Formula & Space group & System & measured & Functional & Remark & Result \\
\hline
half-Heusler ZrCoSb & F-43m & gap: G0W0, wavelength: 365, period: 100, width: 30, height: 150 & - & r2SCAN with the gap of G₀W₀@r2SCAN, with independent particles & - & film's refractive index n at 365 nm 2.84; film's extinction coefficient k at 365 nm 2.92 \\
CoRuSiP & No. 31 & - & - & a search for other structures (r2SCAN, from learned potentials' guesses) & - & height above the crystal of the lowest other structure that a search finds -19 meV per atom \\
RbBePO$_{4}$ & No. 33 & - & - & r2SCAN, of the electrons alone, at long wavelengths & - & birefringence 0.006; refractive index 1.565 \\
HfO2 & C2/m & - & HfO2 (monoclinic, P21/c): highest zone-centre phonon = 774 cm⁻¹ (highest Raman-active mode, Raman spectroscopy) & PBE0 & without LO-TO splitting & highest zone-center phonon frequency 797 cm⁻¹ \\
Y$_{3}$SbTe$_{6}$ & No. 12 & - & - & r2SCAN+rVV10 & - & net magnetic moment 0.00 μB per atom \\
LiSr$_{2}$Ac$_{3}$Al$_{2}$Ta$_{2}$O$_{15}$ & No. 167 & - & - & MPB, on r2SCAN with the gap of HSE06 & - & shortest wavelength at which a waveguide's dispersion is anomalous 552 nm \\
Ta$_{4}$C$_{3}$SCl & No. 156 & - & - & DFT (r2SCAN) & - & volume 13.9 Å³ per atom \\
TiV2O7 & Pa-3 & - & - & DFT (r2SCAN) & - & volume 15.7 Å³ per atom \\
Nb3InN & Pm-3m & - & - & DFT (PBEsol) & - & bulk modulus 208 GPa \\
In$_{4}$Te$_{2}$S & No. 166 & - & - & r2SCAN+rVV10 & - & net magnetic moment 0.00 μB per atom \\
Pa$_{2}$Fe$_{3}$Co & No. 63 & - & - & DFT (r2SCAN) & - & formation energy -0.07 eV per atom \\
CaHg$_{2}$ & No. 191 & - & - & DFT (r2SCAN) & - & volume 25.2 Å³ per atom \\
Y$_{3}$CCl$_{3}$ & No. 214 & - & - & DFT (r2SCAN) & - & bulk modulus 58 GPa \\
C54-TiSi$_{2}$ & - & - & shear modulus = 116.9 GPa (single crystal, Hill average of Nakamura's measured elastic constants), Young's modulus = 258.9 GPa (293 K) & DFT (r2SCAN) & - & shear modulus 122 GPa; Young's modulus 288 GPa \\
Li$_{2}$Ca$_{6}$Sc$_{4}$O$_{11}$ & No. 164 & - & - & DFT (r2SCAN) & - & width of the clear window above the lowest plasmon 0.00 eV; width of the hyperbolic range of photon energy 0.14 eV; chroma C* 5; lightness L* 41; redness a* -5; yellowness b* 3 \\
AlSb & - & temperature: 300, bands: hse06, carriers: electrons, doping: 19 & - & phonons at Γ and the response to a field (r2SCAN+rVV10) & - & static permittivity, as AMSET was given it 11.4; polar phonon's effective energy 42 meV \\
HgCd$_{2}$BeTe$_{4}$ & No. 25 & - & - & r2SCAN+rVV10 & - & calculated least direct gap 0.98 eV \\
In$_{3}$Ga$_{4}$ & No. 57 & - & - & DFT (r2SCAN) & - & mean ε2 of the transitions between bands from 800 to 2500 nm 117.8; mean absorption of a small sphere in water from 700 to 1350 nm 0.9 μm² per μm³; mean absorption of a small sphere in water from 400 to 700 nm 3.7 μm² per μm³ \\
Nb10C7 & C2/m & - & - & DFT (r2SCAN) & - & density 7.60 g/cm³; energy above competing phases 48 meV/atom; cohesive energy 7.53 eV/atom; states at Fermi level 0.34 per eV per atom \\
C15 LaMg2 & Fd-3m & (100) surface & - & DFT (r2SCAN) & - & work function 3.18 eV \\
EuTa2WS6 & Amm2 & - & - & DFT (r2SCAN) & the magnetic order is undecided & largest atomic moment 6.81 μB; magnetisation 0.39 T; lead of parallel spins over the best other order 0.0 meV per magnetic atom \\
ThAsH & No. 194 & temperature: 300 & - & DFT (r2SCAN) & - & lattice thermal conductivity along c at 300 K by the Boltzmann equation in r2SCAN 17.33 W/(m K) \\
CuBe$_{3}$AlO$_{5}$ & No. 186 & - & - & r2SCAN, at 300 K with vibrations & - & volume at 300 K with vibrations by r2SCAN 8.11 Å³ per atom \\
BaMg$_{2}$Ga$_{2}$N$_{4}$ & No. 8 & - & - & hybrid DFT (HSE06) & - & net magnetic moment 0.00 μB per atom \\
SnGeTe2 & Pmc21 & - & - & r2SCAN+rVV10 & - & formation energy -0.13 eV per atom \\
BaCuScS$_{3}$ & No. 63 & - & - & derived from AMSET without the carriers' screening of phonons (r2SCAN's bands fitted to HSE06's, with spin-orbit coupling), and from the phonons' Boltzmann equation (r2SCAN) & - & peak figure of merit with electrons at 900 K for the lattice scaled from 300 K 0.32 \\
Hg$_{4}$Cd$_{4}$PoTe$_{7}$ & No. 216 & - & - & r2SCAN+rVV10 & - & shear modulus 13 GPa; Young's modulus 35 GPa \\
Ba$_{3}$Y$_{4}$O$_{9}$ & No. 155 & - & Ba3Y4O9 (R3): band gap = 5.59 eV (powder, diffuse reflectance) & hybrid DFT (HSE06) & - & calculated band gap 4.79 eV \\
Tl2Ti2O7 & Fd-3m & - & - & DFT (r2SCAN) & - & volume 11.8 Å³ per atom \\
SrIrO$_{4}$ & No. 8 & - & - & hybrid DFT (HSE06) & - & calculated least direct gap 2.07 eV \\
MgBe$_{4}$TeSe$_{4}$ & No. 82 & (312) surface plane & - & r2SCAN+rVV10 & - & surface energy 0.63 J/m² \\
Pt$_{5}$Si$_{3}$ & No. 55 & - & - & DFT (r2SCAN) & - & net magnetic moment 0.00 μB per atom \\